Al$_{2}$NP in R3m (+0.5% uniaxial strain along [11-20]) was studied in PBE+D3(BJ), where its lattice parameter c equals 17.35 angstrom, its crystallographic density D$_{x}$ equals 2.761 g/cm3, its avg. NN distance r$_{NN}$ equals 2.023 angstrom, its min. Al–1NN distance equals 1.899 angstrom, its maximum first-shell Al–neighbour separation r$_{max}$ equals 2.058 angstrom and its average strain perpendicular to the loading direction equals -0.153 %.

PdNi in P$\bar{3}$m1 (-1.5% uniaxial strain along [11-20]) was studied in DFT (PBE), where its lattice parameter c equals 12.88 angstrom, its crystallographic density D$_{x}$ equals 10.35 g/cm3, its avg. NN distance r$_{NN}$ equals 2.549 angstrom, its min. Pd–1NN distance equals 2.632 angstrom, its maximum first-shell Pd–neighbour separation r$_{max}$ equals 2.842 angstrom and its average strain perpendicular to the loading direction equals 0.489 %.

AuCaAs in P6$_{3}$/mmc (+2% biaxial strain in the (10-10) plane) was studied in DFT (PBEsol), where its lattice parameter c equals 8.016 angstrom, its crystallographic density D$_{x}$ equals 7.707 g/cm3, its avg. NN distance r$_{NN}$ equals 2.751 angstrom, its min. Au–1NN distance equals 2.535 angstrom, its maximum first-shell Au–neighbour separation r$_{max}$ equals 2.545 angstrom and its strain component in the direction normal to (10$\bar{1}$0) equals -1.320 %. When unstrained AuCaAs (hexagonal, P63/mmc) is measured, a = 4.378, c = 7.939 Å (powder XRD).

Within DFT-LDA, Ba2ZrTiO6 in P4mm (+2% uniaxial strain along [100]) is found to have a lattice parameter c of 4.101 angstrom, a crystallographic density D$_{x}$ of 6.298 g/cm3, an avg. NN distance r$_{NN}$ of 2.119 angstrom, a min. Ti–1NN distance of 1.804 angstrom, a maximum first-shell Ti–neighbour separation r$_{max}$ of 1.966 angstrom and an average strain perpendicular to the loading direction of -0.530 %.

SrBa$_{3}$Si$_{8}$ in R32 (+1.6% biaxial strain in the (11-20) plane) was studied in DFT (PBEsol), where its lattice parameter c equals 11.70 angstrom, its crystallographic density D$_{x}$ equals 4.053 g/cm3, its avg. NN distance r$_{NN}$ equals 2.718 angstrom, its min. Sr–1NN distance equals 3.263 angstrom, its maximum first-shell Sr–neighbour separation r$_{max}$ equals 3.372 angstrom and its strain component in the direction normal to (11$\bar{2}$0) equals -0.892 %.

Within r2SCAN meta-GGA, 33R-SiC (+1.5% uniaxial strain along [11-20]) is found to have a lattice parameter c of 82.98 angstrom, a crystallographic density D$_{x}$ of 3.190 g/cm3, an avg. NN distance r$_{NN}$ of 1.886 angstrom, a min. C–1NN distance of 1.885 angstrom, a maximum first-shell C–neighbour separation r$_{max}$ of 1.899 angstrom and an average strain perpendicular to the loading direction of -0.204 %. As measured, unstrained SiC (33R, R3m) has a = 3.073, c = 82.94 Å (hexagonal axes). As measured, unstrained SiC (phase not stated) has a density of 3.2 g/cm³ (fiber).

ScGe$_{2}$SbTe$_{5}$ in P3m1 (+1% biaxial strain in the (10-10) plane) was studied in rev-vdW-DF2, where its lattice parameter c equals 17.22 angstrom, its crystallographic density D$_{x}$ equals 5.934 g/cm3, its avg. NN distance r$_{NN}$ equals 2.927 angstrom, its min. Sb–1NN distance equals 2.969 angstrom, its maximum first-shell Sb–neighbour separation r$_{max}$ equals 3.277 angstrom and its strain component in the direction normal to (10$\bar{1}$0) equals -0.641 %.

Within DFT (PBE), NiCo$_{2}$Si$_{6}$ in I4/mmm (+1% uniaxial strain along [100]) is found to have a lattice parameter c of 16.05 angstrom, a crystallographic density D$_{x}$ of 4.901 g/cm3, an avg. NN distance r$_{NN}$ of 2.315 angstrom, a min. Si–1NN distance of 2.301 angstrom, a maximum first-shell Si–neighbour separation r$_{max}$ of 2.352 angstrom and an average strain perpendicular to the loading direction of -0.289 %.

Within DFT (PBEsol), calcite-type BaCO$_{3}$ (remark: doubtful) is found to have a lattice parameter c of 19.92 angstrom.

AuSbTe2 in R3m (-4.5% biaxial strain in the (11-20) plane) was studied in DFT (PBE), where its lattice parameter c equals 20.25 angstrom, its crystallographic density D$_{x}$ equals 8.907 g/cm3, its avg. NN distance r$_{NN}$ equals 2.828 angstrom, its min. Te–1NN distance equals 2.765 angstrom, its maximum first-shell Te–neighbour separation r$_{max}$ equals 3.327 angstrom and its strain component in the direction normal to (11$\bar{2}$0) equals 5.375 %.

Within DFT (PBEsol), Ni$_{5}$Fe$_{2}$ in R$\bar{3}$m (-0.75% biaxial strain in the (11-20) plane) is found to have a lattice parameter c of 42.22 angstrom, a crystallographic density D$_{x}$ of 9.146 g/cm3, an avg. NN distance r$_{NN}$ of 2.438 angstrom, a min. Fe–1NN distance of 2.444 angstrom, a maximum first-shell Fe–neighbour separation r$_{max}$ of 2.557 angstrom and a strain component in the direction normal to (11$\bar{2}$0) of 0.618 %.

wurtzite AlN in P6$_{3}$mc (+1.6% biaxial strain in the (10-10) plane) was studied in DFT (PBEsol), where its lattice parameter c equals 5.063 angstrom, its crystallographic density D$_{x}$ equals 3.183 g/cm3, its avg. NN distance r$_{NN}$ equals 1.898 angstrom, its min. N–1NN distance equals 1.898 angstrom, its maximum first-shell N–neighbour separation r$_{max}$ equals 1.922 angstrom and its strain component in the direction normal to (10$\bar{1}$0) equals -0.994 %. Experiment gives unstrained AlN (P63mc) a density of 3.3 g/cm³ (ceramic, 99% purity). Experiment gives unstrained AlN (wurtzite, P63mc) a = 3.111, c = 4.978 Å (298 K).